Calculated properties

With GW (G0W0@PBE), we obtain for AlBN2 (space group P3m1) (+2% biaxial strain in the (0001) plane) a theoretical lowest direct bandgap of 6.316 eV. As measured, unstrained GeS0.5Se0.5 (alloy, Pnma) has a smallest direct gap of 1.38 eV (polarised absorption and photoreflectance). Calculations on ordered GeS0.5Se0.5 (space group Pmn21) (-0.8% biaxial strain in the (010) plane) with rev-vdW-DF2 yield a theoretical lowest direct bandgap of 0.965 eV. With HSE, we obtain for BiSbS3 (space group C2) a theoretical lowest direct bandgap of 2.264 eV. With PBE+D4, we obtain for Cu2InGaO4 (space group P-3m1) a theoretical lowest direct bandgap of 0.958 eV. Calculations on MoSeTe (space group P-6m2) (-2.4% biaxial strain in the (0001) plane) with HSE03 yield a theoretical lowest direct bandgap of 1.091 eV. With HSE06@PBE, we obtain for CaCdSbI (space group Pmm2) (at 1 GPa) a theoretical lowest direct bandgap of 1.944 eV. As measured, MgZnO2 (alloy, P63mc) has a band gap of 4.5 eV (film). With PBE+D3, we obtain for MgZnO2 (space group I-42d) a theoretical lowest direct bandgap of 2.058 eV. Calculations on ordered Mg0.25Zn0.75S0.75Te0.25 (space group P3m1) (+3% uniaxial strain along [11-20], other dimensions held) with HSE yield a theoretical lowest direct bandgap of 1.258 eV.